DFT results

DFT-PBEsol predicts that Al2CuTi [I-4m2] has a calculated E_gap of 0.00 eV.

DFT-PBEsol gives BeNaAs [P4/nmm] an ε(0) of 13.6.

DFT-r2SCAN predicts that RhMn [Pm-3m] ((110) in-plane biaxial strain of +2.4%, no out-of-plane cell relaxation) has a total magnetic moment per atom of 2.12 μB per atom.

DFT-HSE06 gives ε-molybdenum(VI) oxide (biaxially strained by +1.5% in the (001) plane) a calculated E_gap of 3.52 eV. In the lab, unstrained MoO3 (orthorhombic alpha-MoO3, Pnma) shows a band gap of 3.2 eV.

r²SCAN+D3(BJ) predicts that alpha-oxygen (at a pressure of 3 GPa) has a total magnetic moment per atom of 1.00 μB per atom.

DFT-r2SCAN gives Al2Ga2TeS3Se2 [P1] a mean atomic volume of 25.1 A^3/atom.

DFT-HSE06 gives rock-salt indium nitride a mean atomic volume of 12.5 A^3/atom. Experimentally, InN (P63mc) has a volume of 15.39 Å³/atom (diffraction).

DFT-r2SCAN predicts that CuZr2Hf [P4/mmm] (biaxially strained by -0.8% in the (001) plane) has a cell length a of 3.146 Å, a lattice constant c of 8.021 Å, a density ρ of 8.880 g/cm3, a nearest-neighbor distance averaged over all atoms of 2.926 Å, a distance from copper to the closest atom in its first coordination shell of 2.853 Å and a longest Cu bond length in the first coordination shell of 3.146 Å.